HSE06 run on beta-YPS in C2/m finished: V/N = 13.0 Å3/atom; vs experiment: volume 12.91 Å³/atom (100 K, diffraction)
HSE06 run on Pd3SnSe5 in R3 finished: V/N = 20.2 Å3/atom
r2SCAN run on W2Cu in Fmmm finished: V/N = 14.7 Å3/atom
PET-OMAD-S (machine-learned potential) run on VPd2 in Immm (remark: without LO-TO splitting) finished: maximum zone-center phonon frequency (no LO-TO splitting) = 234 cm-1
rSCAN run on elpasolite Cs2NaYBr6 in Fm-3m finished: calculated direct band gap = 4.697 eV
r2SCAN run on MgCd2HgS4 in I-42m, under biaxial strain of -0.5% in the (001) plane finished: V/N = 24.7 Å3/atom
PBEsol run on chalcopyrite silver indium ditelluride, at 0.5 GPa finished: lowest zone-center optical phonon frequency (negative if imaginary) = 28.72 cm-1
PBEsol run on TaV3Ga4 in Cm (remark: doubtful: the cell and its end members may not have kept one structure) finished: mixing enthalpy with respect to Cmcm TaGa and Cmcm VGa = 40.48 meV atom⁻¹
r2SCAN run on cubic manganese hexafluorozirconate, under biaxial strain of -1% in the (001) plane finished: net magnetic moment μ = 0.62 μB/atom
r2SCAN run on β-V2N in P-31m finished: calculated density = 6.210 g/cc, average distance from each atom to its closest neighbor = 1.983 Å, unit-cell edge length a = 4.874 Å, lattice constant c = 4.520 Å, average distance d_avg from V to the 3 nearest atoms = 1.983 Å; vs experiment: density 5.99 g/cm³ (hexagonal, theoretical density), a = 4.917, c = 4.568 Å (β)
r2SCAN run on Ta2WTi in Fm-3m finished: density of states N(E) averaged over approximately EF ± 0.2 eV = 1.393 states/eV per atom, Fermi velocity averaged over the Fermi surface = 4.669 10⁵ m/s
r2SCAN run on Cd2Zn4S3Te3 in P3m1 finished: V/N = 25.9 Å3/atom
r²SCAN+D3(BJ) run on VS2 in R-3m finished: density of states N(E) averaged over approximately EF ± 0.4 eV = 0.526 states/eV per atom, spin polarization near EF = 55.09 %, highest Γ-point phonon frequency of the simulation cell = 407.0 cm-1, maximum site-projected spin moment = 1.013 μB
MS2 run on GaScAl2N4 in Cm finished: calculated bandgap = 2.35 eV
PBEsol run on Ca2IrPtN2 in Pmmm finished: formation enthalpy = -0.73 eV/atom
HSE06 run on LuWO4 in P2/c, under biaxial strain of +1.6% in the (010) plane finished: V/N = 12.0 Å3/atom
EAM (force field) run on NiAu3 in P4/mmm, (001) biaxial strain, ε∥ = -4.5%, ε⊥ = 0 finished: elastic strain energy = 74.42 meV atom⁻¹, average of the two in-plane principal stresses (tension taken as positive) = -19.15 GPa
MACE-MPA-0 (machine-learned potential) run on Li2BaSe2 in I4/mmm finished: formation enthalpy = -1.56 eV/atom
HSE06 run on Al4NAs3 in Amm2, under biaxial strain of +3% in the (010) plane (remark: without LO-TO splitting) finished: maximum zone-center phonon frequency (no LO-TO splitting) = 562 cm-1
r2SCAN run on PtCoO2 in R-3m (remark: without LO-TO splitting) finished: maximum zone-center phonon frequency (no LO-TO splitting) = 731 cm-1; vs experiment: highest zone-centre phonon 728 cm⁻¹ (delafossite, A1g, highest of Raman-active modes only, Raman scattering)
PET-OMat-S (machine-learned potential) run on alpha-ThSi2-type LaSi2 in I41/amd finished: V/N = 21.7 Å3/atom
PET-OMAD-S+D3(BJ) (machine-learned potential) run on epsilon-indium(II) selenide in P-6m2, under uniaxial strain of +0.8% in the [0001] direction finished: V/N = 27.5 Å3/atom
rev-vdW-DF2 run on CrB-type YGe finished: density of states N(E) averaged over approximately EF ± 0.4 eV = 0.523 states/eV per atom
r2SCAN run on Rb2HgSe in Fm-3m finished: V/N = 35.3 Å3/atom